monoclinic Mn₂Ca₃Si₄O₁₄ (space group C2/c, No. 15) / r2SCAN+U / highest phonon frequency ω_max: 1081 cm-1 / frequency of the highest longitudinal optical (LO) mode at the Γ point: 1076 cm-1 / arithmetic mean of the phonon frequencies: 452 cm-1 / Debye temperature Θ_D based on the mean phonon frequency ⟨ω⟩: 868 K / widest phononic band gap: 125 cm-1 / ZPE: 84.1 meV per atom
orthorhombic Sr₂BN₂F (space group Pnma, No. 62), hole transport / HSE06 with spin–orbit coupling / thermoelectric power (TEP) at 600 K with doping of 1e+18 per cubic centimetre: 623 μV K⁻¹ / thermoelectric power (TEP) at 600 K with doping of 1e+19 per cubic centimetre: 425 μV K⁻¹ / thermoelectric power (TEP) at 600 K with doping of 1e+20 per cubic centimetre: 232 μV K⁻¹ / thermoelectric power (TEP) at 600 K with doping of 1e+21 per cubic centimetre: 71 μV K⁻¹
stannite SnCdCu₂Se₄ (space group I4̄2m, No. 121), hole transport / r2SCAN with spin–orbit coupling (remark: The undoped crystal's own electrons and holes change the coefficient by 10 μV/K or more up to 10¹⁹ per cm³ at 300 K, up to 10²⁰ at 600 K and up to 10²⁰ at 900 K, and the second set's often at heavier doping and lower temperature too. Those values, of which some even have their sign reversed, hang on the gap, and on giving electrons and holes the same relaxation time. r2SCAN can close a real gap) / peak τ-scaled power factor σS²/τ at 300 K under the constraint abs(S) ≥ 100 μV K⁻¹: 12 ×10¹⁰ W/(m K² s)
cubic NbIrSn intermetallic (space group F4̄3m, No. 216) / DFT (r2SCAN) (remark: signs depend on the cell's orientation) / r41 (electronic contribution): -1.49 pm/V
monoclinic Sr₂Cu₂HfS₅ (strontium copper hafnium sulfide) (space group C2/m, No. 12) / DFT (r2SCAN) / average on-site force constant of Sr: 72 N/m / average on-site force constant of Cu: 70 N/m / average on-site force constant of Hf: 138 N/m / average on-site force constant of S: 120 N/m
orthorhombic CsFe₂S₃ (cesium iron sulfide) (space group Cmcm, No. 63) / r2SCAN+rVV10 / average on-site force constant of Cs: 29 N/m / average on-site force constant of Fe: 191 N/m / average on-site force constant of S: 131 N/m
RhInO₃ perovskite / r2SCAN with spin–orbit coupling (remark: The undoped crystal's own electrons and holes change the coefficient by 10 μV/K or more up to 10¹⁹ per cm³ at 900 K, and the second set's often at heavier doping and lower temperature too. Those values, of which some even have their sign reversed, hang on the gap, and on giving electrons and holes the same relaxation time. r2SCAN usually makes a gap too narrow. HSE06 gives these bands a gap of 2.17 eV) / ratio of a-axis electrical conductivity to relaxation time at 600 K without doping: 0.00074 ×10¹⁸ per Ω m s / ratio of a-axis electrical conductivity to relaxation time at 900 K without doping: 0.029 ×10¹⁸ per Ω m s / relaxation-time-normalized electrical conductivity of the undoped crystal parallel to the b axis at 600 K: 0.0016 ×10¹⁸ per Ω m s / relaxation-time-normalized electrical conductivity of the undoped crystal parallel to the b axis at 900 K: 0.073 ×10¹⁸ per Ω m s / intrinsic c-axis conductivity per unit relaxation time (σ_c/τ) at T = 600 K: 0.0010 ×10¹⁸ per Ω m s / intrinsic c-axis conductivity per unit relaxation time (σ_c/τ) at T = 900 K: 0.043 ×10¹⁸ per Ω m s
majindeite (Mo₃Mg₂O₈), hole transport / r2SCAN+U with spin–orbit coupling (remark: The holes are so heavy that they may hop rather than move in bands, which the calculation assumes) / maximum power factor divided by relaxation time at 300 K: 6.7 ×10¹⁰ W/(m K² s) / maximum power factor divided by relaxation time at 600 K: 5.2 ×10¹⁰ W/(m K² s) / maximum power factor divided by relaxation time at 900 K: 4.1 ×10¹⁰ W/(m K² s)
orthorhombic SrCaZr₂O₆ (strontium calcium zirconium oxide) (space group Cmmm, No. 65), conduction electrons / r2SCAN with spin–orbit coupling / thermoelectric power (TEP) at 900 K with doping of 1e+18 per cubic centimetre: -654 μV K⁻¹ / thermoelectric power (TEP) at 900 K with doping of 1e+19 per cubic centimetre: -456 μV K⁻¹ / thermoelectric power (TEP) at 900 K with doping of 1e+20 per cubic centimetre: -263 μV K⁻¹ / thermoelectric power (TEP) at 900 K with doping of 1e+21 per cubic centimetre: -102 μV K⁻¹
monoclinic Ge₂SeS (space group P2₁/m, No. 11), hole transport / r2SCAN with spin–orbit coupling (remark: The undoped crystal's own electrons and holes change the coefficient by 10 μV/K or more up to 10¹⁸ per cm³ at 900 K, and the second set's often at heavier doping and lower temperature too. Those values hang on the gap, and on giving electrons and holes the same relaxation time. r2SCAN usually makes a gap too narrow. HSE06 gives these bands a gap of 1.52 eV) / thermoelectric power (TEP) at 300 K with doping of 1e+18 per cubic centimetre: 529 μV K⁻¹ / thermoelectric power (TEP) at 300 K with doping of 1e+19 per cubic centimetre: 333 μV K⁻¹ / thermoelectric power (TEP) at 300 K with doping of 1e+20 per cubic centimetre: 162 μV K⁻¹ / thermoelectric power (TEP) at 300 K with doping of 1e+21 per cubic centimetre: 58 μV K⁻¹
trigonal CsHgBr₃ (cesium mercury bromide) (space group P3₁21, No. 152) / r2SCAN+rVV10 and r2SCAN / stiffness coefficient c11: 22.2 GPa / stiffness coefficient c12: 10.1 GPa / stiffness coefficient c13: 11.2 GPa / stiffness coefficient c33: 32.1 GPa / stiffness coefficient c44: 2.9 GPa / stiffness coefficient c14: 2.0 GPa
orthorhombic AlSr₂SbTe₅ (space group Cmc2₁, No. 36) / r2SCAN+rVV10 / average on-site force constant of Sr: 51 N/m / average on-site force constant of Al: 127 N/m / average on-site force constant of Sb: 81 N/m / average on-site force constant of Te: 78 N/m
triclinic MgAs₂F₁₂ (space group P1̄, No. 2), conduction electrons / r2SCAN with spin–orbit coupling / maximum power factor divided by relaxation time at 300 K: 3.9 ×10¹⁰ W/(m K² s) / maximum power factor divided by relaxation time at 600 K: 10 ×10¹⁰ W/(m K² s) / maximum power factor divided by relaxation time at 900 K: 16 ×10¹⁰ W/(m K² s)
rhombohedral BaSrS₂ (barium strontium sulfide) (space group R3̄m, No. 166), conduction electrons / r2SCAN with spin–orbit coupling / thermoelectric power (TEP) at 600 K with doping of 1e+18 per cubic centimetre: -592 μV K⁻¹ / thermoelectric power (TEP) at 600 K with doping of 1e+19 per cubic centimetre: -394 μV K⁻¹ / thermoelectric power (TEP) at 600 K with doping of 1e+20 per cubic centimetre: -204 μV K⁻¹ / thermoelectric power (TEP) at 600 K with doping of 1e+21 per cubic centimetre: -64 μV K⁻¹
Th2B2C3 (space group Pnnm) / r2SCAN with spin–orbit coupling (remark: The undoped crystal's own electrons and holes change the coefficient by 10 μV/K or more up to 10²¹ per cm³ at 300 K, up to 10²¹ at 600 K and up to 10²¹ at 900 K, and the second set's often at heavier doping and lower temperature too. Those values, of which some even have their sign reversed, hang on the overlap, and on giving electrons and holes the same relaxation time. r2SCAN can close a real gap. HSE06 gives these bands no gap) / S_c (undoped, 300 K): -20 μV K⁻¹ / S_c (undoped, 600 K): -31 μV K⁻¹ / S_c (undoped, 900 K): -38 μV K⁻¹
matlockite-type GdOCl / DFT (r2SCAN) / enthalpy of formation: -3.4 eV per atom; vs experiment: formation enthalpy = -980.7 kJ/mol (powder, average of published experimental values)
monoclinic SnIrSe (tin iridium selenide) (space group P2₁/c, No. 14) / hybrid DFT (HSE06) / ε_∞: 16.8 / n: 4.10 / birefringence Δn: 0.074 / optical reflectivity at photon energies below E_g: 0.370 / electronic dipole polarizability: 12.3 Å³ per formula unit
orthorhombic Sn₂OCN₂ (space group Pccn, No. 56), hole transport / r2SCAN with spin–orbit coupling / maximum power factor divided by relaxation time at 300 K: 3.4 ×10¹⁰ W/(m K² s) / maximum power factor divided by relaxation time at 600 K: 9.2 ×10¹⁰ W/(m K² s) / maximum power factor divided by relaxation time at 900 K: 16 ×10¹⁰ W/(m K² s)
skutterudite CoAs₃, at 300 kelvin / DFT (r2SCAN) / cubic-to-harmonic force ratio in percent at classical thermal displacements: 12 / four-phonon percentage of the total scattering rate of heat-carrying phonons: 4 / percent of lattice heat conduction due to interband phonon tunneling: 1
tetragonal RaHg₂F₈ (radium mercury fluoride) (space group I422, No. 97) / DFT (r2SCAN) (remark: has imaginary modes) / largest imaginary phonon frequency: -20 cm-1 / highest phonon frequency ω_max: 511 cm-1 / frequency of the highest longitudinal optical (LO) mode at the Γ point: 507 cm-1
monoclinic MoGd₂O₆ / DFT (r2SCAN) / average on-site force constant of Gd: 208 N/m / average on-site force constant of Mo: 786 N/m / average on-site force constant of O: 213 N/m
Tutton salt Tl₂Mn(SO₄)₂·6H₂O / r2SCAN+U+rVV10 (remark: without LO-TO splitting) / maximum zone-center phonon frequency (no LO-TO splitting): 3482 cm-1
monoclinic Ga₂Au₂Se₃S (space group C2, No. 5), at 300 kelvin / DFT (r2SCAN) / median velocity of phonons carrying heat along the best-conducting direction: 1.3 km/s / median heat-carrier lifetime in the most thermally conductive direction: 19 ps
tetragonal MgZnSnSe₄ (magnesium zinc tin selenide) (space group I4̄, No. 82) / r2SCAN with spin–orbit coupling / intrinsic S at T = 900 K (DOS scattering model): -894 μV K⁻¹
tetragonal RbInTe₂ (rubidium indium telluride) (space group I4/mcm, No. 140) / r2SCAN and r2SCAN+rVV10 / ε_∞: 6.42 / ionic dielectric constant: 3.02 / n: 2.53 / birefringence Δn: 0.427 / optical reflectivity at photon energies below E_g: 0.188 / electronic dipole polarizability: 22.1 Å³ per formula unit
Sr3In2As4 (space group C2/c), at 300 K / r2SCAN+rVV10 / upper cut-off frequency enclosing 50% of the integrated spectral thermal conductivity κ(ω) for 100 nm grains: 42 cm-1 / upper cut-off frequency enclosing 90% of the integrated spectral thermal conductivity κ(ω) for 100 nm grains: 129 cm-1
orthorhombic CaZn₂WN₄ (calcium zinc tungsten nitride) (space group Pmn2₁, No. 31) / DFT (r2SCAN) / ε(0): 12
monoclinic La₂Be₂O₅ (lanthanum beryllium oxide) (space group C2/c, No. 15) / DFT (r2SCAN) / average La vibrational frequency ω_av: 135 cm-1 / average Be vibrational frequency ω_av: 662 cm-1 / average O vibrational frequency ω_av: 415 cm-1
monoclinic HfTiS₄ (hafnium titanium sulfide) (space group C2/m, No. 12), conduction electrons / HSE06 with spin–orbit coupling / thermoelectric power (TEP) at 600 K with doping of 1e+18 per cubic centimetre: -693 μV K⁻¹ / thermoelectric power (TEP) at 600 K with doping of 1e+19 per cubic centimetre: -495 μV K⁻¹ / thermoelectric power (TEP) at 600 K with doping of 1e+20 per cubic centimetre: -302 μV K⁻¹ / thermoelectric power (TEP) at 600 K with doping of 1e+21 per cubic centimetre: -135 μV K⁻¹
rhombohedral Y₃O₃S (space group R3̄, No. 148) / DFT (r2SCAN) / constant-volume specific heat (Cv, 298 K): 0.421 J g⁻¹ K⁻¹
orthorhombic BiSbSe₃ (space group Pnma, No. 62) / r2SCAN+rVV10 / percent change in lattice parameter a per 1% change in volume: 0.11 / percent change in lattice parameter b per 1% change in volume: 0.14 / Δc/c_0 in percent at a ΔV/V_0 of 1%: 0.75
tetragonal SrPdSn₃ intermetallic (space group I4mm, No. 107) / PBEsol with spin–orbit coupling / intrinsic resistivity at 300 K: 24 uOhm cm